Simulation summary

According to MACE-MPA-0 (machine-learned potential), the (11-20) CSi3 surface (No. 156) (10.1 Å thin film) has a surface energy of 0.79 J/m2. At the HSE06@PBE level, the (010) surface of monoclinic HfO2 (P21/c) (7.8 Å film) shows a calculated smallest direct gap of 3.362 eV. When bulk HfO2 (monoclinic, P21/c) is measured, the smallest direct gap is 5.61 eV (powder, 300 K, diffuse reflectance). At the revTPSS level, PtNiGeSi (No. 31) shows a density of states within about 0.4 eV of the Fermi level of 0.290 states/eV per atom. At the SevenNet-0 (machine-learned potential) level, Rb2HfI3Cl3 (No. 42) shows a volume of 39.9 Å³/atom. According to PBE+D3, a 2D slab of CdGeCl6 (No. 146) (2-layer) has a calculated smallest direct gap of 2.552 eV. At the r2SCAN+D3(BJ) level, a 2D slab of 4Hb-TaSe2 (2-layer) (remark: doubtful: differences from other cells or methods may come from unequal k-meshes, smearings or other settings) shows a cleavage energy of 0.48 J/m2. According to PBE+D3(BJ), a 2D slab of epsilon-InSe (1 ML) has an electron affinity of 4.33 eV. In experiments on InSe (layered, R3m), the electron affinity is 4.45 eV (few layers). At the GGA-PBE level, the (111) L12 ScPt3 surface (No. 221) (6.9 Å thin film) shows a surface energy of 1.75 J/m2. At the PET-OMat-S+D3(BJ) (machine-learned potential) level, the point defect V(Se)[0] in skippenite (Bi2Se2Te) (35-atom supercell, elemental reference states) shows a formation energy of 1.69 eV. At the HSEsol level, CdZnSSe (No. 156) (at a (0001) biaxial strain of -1%, indices referred to the ordered structure's axes) shows a calculated widest gap near the Fermi level of 2.082 eV and a calculated gap between filled and empty levels of 2.082 eV. Measurements on Cd0.5Zn0.5S0.5Se0.5 (wurtzite, P63mc) find a band gap of 2.43 eV (film, 300 K, optical transmission). At the r²SCAN level, a sheet of ZrSnS2Se2 (Pm) (1 layer) (remark: doubtful) shows an electron affinity of 6.23 eV. According to DFT-LDA, a (001) film of Cu3Al2 (about 10 Å thick ({103} on the underlying tetragonal axes), with In for the outermost Al) (remark: doubtful) has a density of states within about 0.2 eV of the Fermi level of 0.329 states/eV per atom. At the GGA-PBEsol level, the (001) tetragonal LaNbO4 surface (11.5 Å thin film) shows a mean distance to the nearest neighbour of 1.953 Å, a distance between the film's outermost nuclei of 10.37 Å and a shortest distance between two atoms of 1.822 Å. At the GGA-PBEsol level, the point defect O(i)[0] in Co2Sb (No. 129) (supercell size: 24 atoms, chemical potential limit: Co-rich) (remark: doubtful) shows a formation energy of 0.80 eV. According to GGA-PBE, the (11-20) Cd2ZnTe3 surface (No. 156) (4.6 Å thin film) has a mean distance to the nearest neighbour of 2.697 Å, a distance between the film's outermost nuclei of 2.949 Å and a shortest distance between two atoms of 2.597 Å. At the PBE+D3(BJ) level, a (001) slab of stishovite (SiO2) (5.3 Å thin film) (remark: doubtful: it includes the strain energy of another functional's geometry) shows a surface energy of 1.74 J/m2. When SiO2 (amorphous) is measured, the mean surface energy is 0.26 J/m² (296 K, total surface energy, anhydrous, heat of solution). According to GGA-PBE, a neutral Se-on-Bi antisite (next to 1 Se and 5 Te) in a sheet of Bi2Sb2SeTe5 (20-atom cell) has a work function of 5.02 eV. According to PBE+D3(BJ), a sheet of β-GaS (P63/mmc) (4 layers) has a cleavage energy of 0.31 J/m2. At the PBEsol+D3 level, the point defect V(K)[0] in KRbSn2O3 (No. 166) (28-atom supercell, elemental reference states) (remark: doubtful: it includes the strain energy of another functional's geometry) shows a formation energy of 3.19 eV. At the PBE0 level, a 2D slab of SnSSe (No. 10) (2-layer) shows a calculated smallest direct gap of 2.366 eV. According to PBEsol+D3, the (100) InGa2Sb3 surface (No. 119) (8.7 Å thin film) (remark: doubtful: it includes the strain energy of another functional's geometry) has a surface energy of 0.67 J/m2. According to PET-MAD-S 1.6 (machine-learned potential), Li2Mg (No. 63) has a volume of 21.1 Å³/atom. At the GGA-PBEsol level, a (001)-oriented film of MgHg2 (thickness: approx. 14 Å, indexing: ordered cell, substitution: Cd for outermost Hg) shows a density of states within about 0.2 eV of the Fermi level of 0.379 states/eV per atom. At the HSEsol level, the (110) surface of AlN (Fm-3m) (5.7 Å film) shows a calculated band gap of 1.94 eV. Measurements on bulk AlN (wurtzite, P63mc) find a band gap of 6.2 eV (300 K, direct). According to DFT-LDA, the (11-20) beta-MoB2 surface (No. 166) (6.0 Å thin film) has a density of states within about 0.2 eV of the Fermi level of 0.444 states/eV per atom. According to HSE06+D3(BJ), the (11-20) surface of Ga5PAs4 (R3m) (8.1 Å film) has an electron affinity of 3.72 eV. At the RPBE level, the (010) Ti2HfCN2 surface (No. 44) (8.7 Å thin film) (remark: doubtful: it includes the strain energy of another functional's geometry) shows a surface energy of 1.19 J/m2. At the PET-OMat-S (machine-learned potential) level, the (11-20) In3Al2P4As surface (No. 160) (8.1 Å thin film) shows a surface energy of 0.58 J/m2. At the MACE-MPA-0 (machine-learned potential) level, a neutral Ba vacancy in Ba2NbTiO6 (P4/mmm) (30-atom cell, from the pure elements) shows a formation energy of 2.90 eV. According to PET-OMAD-S (machine-learned potential), NbMo5 (Cmmm) has a formation energy of -0.05 eV/atom. At the PW91 level, a sheet of TiSSe (R3m) (2 layers) (remark: doubtful: the smearing may have much effect on the result) shows an ionization energy of 6.25 eV. At the GGA-PBE level, the point defect H(i)[0] in Pt (No. 225) (supercell size: 27 atoms) (remark: doubtful) shows a density of states within about 0.4 eV of the Fermi level of 1.471 states/eV per atom.